At the HSE06 level, the (100) surface of RbNaZnS2 in C2/c (10.1 Å film) shows a computed lowest direct bandgap of 2.548 eV. At the HSE06 level, a (11-20)-oriented ordered Mg0.2Cd0.8Te surface in R3m (t_film = 9.2 Å) shows a computed lowest direct bandgap of 2.380 eV. Experiment gives BaTiSe3 (P31c) a band gap of 0.2 eV (lowest absorption edge in polarised infrared transmission). At the HSE06 level, barium titanium selenide in P3m1 shows a computed lowest direct bandgap of 1.359 eV. At the HSEsol level, CaFAt in P4/nmm shows a computed lowest direct bandgap of 4.029 eV. At the HISS level, a (001)-oriented cadmium diarsenide surface in P4_12_12 (t_film = 10.3 Å) shows a computed lowest direct bandgap of 2.133 eV. According to HSE12s, a (100)-oriented Sn2Ge3SeTe4 surface in Imm2 (t_film = 8.4 Å) has a computed lowest direct bandgap of 0.604 eV. At the HSEsol level, a (110)-oriented BaAs2Te2Se6 surface in P-1 (t_film = 8.6 Å) shows a computed lowest direct bandgap of 1.772 eV. According to r2SCAN, KInO2 in P6_3/mmc has a computed lowest direct bandgap of 2.929 eV. According to HISS, the (010) surface of YMoN3 in P21/m (5.4 Å film) has a computed lowest direct bandgap of 2.617 eV. According to r2SCAN, a (11-20)-oriented SnGe4S2Se3 surface in R3m (t_film = 7.8 Å) (remark: doubtful: the cells may differ in a second way, such as a distortion that only some of them made, so their differences needn't come from the stated change) has a computed lowest direct bandgap of 1.087 eV. According to HSE06, the (110) surface of Al2AsBi in I-42d (4.3 Å film) has a computed lowest direct bandgap of 2.297 eV. According to PBEsol, a (010)-oriented Pb4SnS5 surface in C2/m (t_film = 4.1 Å) has a computed lowest direct bandgap of 1.706 eV. According to rVV10, a sheet of TeAsI in P21/m (4 layers) has a computed lowest direct bandgap of 0.933 eV. At the HSE12s level, Hf2PtSe3Te3 in Cm shows a computed lowest direct bandgap of 0.836 eV. At the HSE06 level, a (11-20)-oriented Ba2AuO2I surface in R-3m (t_film = 6.5 Å) shows a computed lowest direct bandgap of 2.938 eV. Experimentally, GaP0.6As0.4 (alloy, F-43m) has a smallest direct gap of 2.16 eV (polycrystal, 1e+17 carriers per cm³, 300 K, electroreflectance). At the r2SCAN level, ordered GaP0.6As0.4 in Imm2 shows a computed lowest direct bandgap of 1.681 eV. At the HSE06 level, a (100)-oriented Fr2AsOF5 surface in I4mm (t_film = 9.5 Å) shows a computed lowest direct bandgap of 5.019 eV. Experiment gives MgZn2O3 (alloy, P63mc) a band gap of 3.99 eV (film, optical transmission). According to HISS, a (110)-oriented MgZn2O3 surface in C222_1 (t_film = 12.9 Å) has a computed lowest direct bandgap of 3.873 eV. At the r2SCAN level, the (100) surface of Tl2ZnSiTe4 in I-42m (4.2 Å film) shows a computed lowest direct bandgap of 0.989 eV. According to HSE06, a (100)-oriented RbNaS surface in P4/nmm (t_film = 4.7 Å) has a computed lowest direct bandgap of 2.191 eV. At the LDA level, Cd3ZnSe3Te in Cm shows a computed lowest direct bandgap of 0.200 eV. At the HSE06 level, InGaAl3Sb5 in Imm2 shows a computed lowest direct bandgap of 1.271 eV. According to HSE12, K2NiF4-type barium orthostannate has a computed lowest direct bandgap of 5.267 eV. According to HSE12s+SOC, a (100)-oriented LuCuO3 surface in Pnma (t_film = 9.1 Å) has a computed lowest direct bandgap of 2.240 eV. According to HSE12, a (110)-oriented Ba5Bi2O2 surface in C2/m (t_film = 10.3 Å) has a computed lowest direct bandgap of 1.115 eV. According to HSE06, a (100) film of CsCdAs (about 9 Å thick (on the ordered crystal's own axes), with Sb for the outermost As) has a computed lowest direct bandgap of 0.931 eV. At the SG4 level, the (10-10) surface of AgAlO2 in P63/mmc (7.5 Å film) shows a computed lowest direct bandgap of 2.211 eV. At the r²SCAN+rVV10 level, a (100)-oriented ordered In0.8Al0.2As surface in I-4 (t_film = 19.0 Å) shows a computed lowest direct bandgap of 1.174 eV. According to HSE06+D3, a 2D slab of Bi2Sb2STe5 in P2/m (1-layer) has a computed lowest direct bandgap of 1.393 eV and a reciprocal of the direction-averaged inverse hole effective mass of 0.510 m₀. At the HSE06+D3 level, In2Sb4Te9 in Cm shows a computed lowest direct bandgap of 0.737 eV and a reciprocal of the direction-averaged inverse hole effective mass of 0.301 m₀. At the HISS+SOC level, Bi3GaO6 in P2_1/c shows a computed lowest direct bandgap of 3.196 eV. According to sX-LDA, a (110)-oriented Pb2Sn2SSe3 surface in P4mm (t_film = 14.9 Å) has a computed lowest direct bandgap of 0.390 eV.